[PET-OMat-S (machine-learned potential)] GeSi2 (P-3m1, No. 164): ΔEf = 0.0 eV per atom
[r²SCAN] MoV3Ge8 (Immm, No. 71): ΔEf = -0.1 eV per atom
[HSE06] TiMgN2 (I4_1/amd, No. 141): ΔEf = -1.4 eV per atom
[TM] LiGaSe2 (lithium gallium selenide) (I-42d, No. 122) (remark: doubtful: it includes the strain energy of another functional's geometry): ΔEf = -0.9 eV per atom
[r²SCAN] Sn2IrMg (Cmcm, No. 63): ΔEf = -0.4 eV per atom
[SCAN] Al2NiCu4Ag (Pm, No. 6) (remark: doubtful: it includes the strain energy of another functional's geometry): ΔEf = -0.2 eV per atom
[r²SCAN] Hg2Pb4SeTe5 (Cm, No. 8): ΔEf = -0.3 eV per atom
[r2SCAN+SOC] Hf4Se7Te (P3m1) (remark: doubtful: it includes the strain energy of another functional's geometry): ΔEf = -1.5 eV per atom
[PET-MAD-S 1.6 (machine-learned potential)] Bi2Sc2Cs2S (I4/mmm, No. 139): ΔEf = -1.2 eV per atom
[r2SCAN+SOC] Ag3Au8 (C2/m, No. 12) (remark: doubtful: it includes the strain energy of another functional's geometry): ΔEf = -0.1 eV per atom
[MACE-MPA-0 (machine-learned potential)] PtRe3S4Te4 (R3m, No. 160): ΔEf = -0.3 eV per atom
[PET-OMat-S (machine-learned potential)] ReSeTe (P6_3mc, No. 186) (remark: doubtful: it includes the strain energy of another functional's geometry): ΔEf = 0.0 eV per atom
[PET-OMat-S (machine-learned potential)] GeIrSi (Pnma, No. 62): ΔEf = -0.3 eV per atom
[HSE06] TiNb4TaC3 (Cm, No. 8) (remark: doubtful: it includes the strain energy of another functional's geometry): ΔEf = -0.7 eV per atom
[PBEsol] GaSbO4 (gallium antimonate) (Pnc2, No. 30): ΔEf = -1.7 eV per atom
[PBEsol] ScRu2P2 (I4/mmm): ΔEf = -1.0 eV per atom
[HSE06] Ti3LuC3 (Cc, No. 9) (remark: doubtful: it includes the strain energy of another functional's geometry): ΔEf = -0.6 eV per atom
[PBEsol] WV3C4 (P4/mmm, No. 123): ΔEf = -0.4 eV per atom
[rMS-RPBEl] OsBaF6 (R-3m, No. 166) (remark: doubtful: it includes the strain energy of another functional's geometry): ΔEf = -2.3 eV per atom
[PET-OMAD-S+D3(BJ) (machine-learned potential)] Sc4HgAs4Se (R3m, No. 160): ΔEf = -0.7 eV per atom
[rVV10] CClN (Imm2): ΔEf = 0.2 eV per atom
[WC] WO2 (tungsten dioxide) (I4_1/amd, No. 141): ΔEf = -1.9 eV per atom [experimental value: WO2 (P21/c): formation enthalpy = -589.6 kJ/mol, or -2.037 eV/atom (298 K, Kubaschewski thermochemical tables)]
[LDA] CuCoRhMo (F-43m, No. 216) (remark: not the ground state; doubtful): ΔEf = 0.1 eV per atom
[PBEsol] RuZrSr2O6 (Fm-3m, No. 225): ΔEf = -2.6 eV per atom
[PET-MAD-S 1.6 (machine-learned potential)] In5N2PAs2 (R3m, No. 160): ΔEf = -0.1 eV per atom
[vdW-DF2] CdPb3SSe3 (P4mm, No. 99): ΔEf = -0.6 eV per atom
[LDA] ZrTaTi2V2Ru2 (P-4m2) (remark: doubtful: it includes the strain energy of another functional's geometry): ΔEf = -0.2 eV per atom
[PBEsol] ScPt6Cd (P4/mmm): ΔEf = -0.6 eV per atom
[r²SCAN] Pt2CoW (I4/mmm, No. 139), moments aligned ferromagnetically (remark: doubtful: it includes the strain energy of another functional's geometry): ΔEf = -0.1 eV per atom
[HSE06] RhCo2Fe (Pnma, No. 62) (remark: doubtful: it relaxed to a cell whose proportions differ from the given one's by over 8%): ΔEf = -0.2 eV per atom
[PET-OMat-S (machine-learned potential)] ordered SrSe0.8Te0.2 (I4/m, No. 87): ΔEf = -2.0 eV per atom
[r²SCAN] SnRbTe2 (I4/mcm, No. 140): ΔEf = -0.7 eV per atom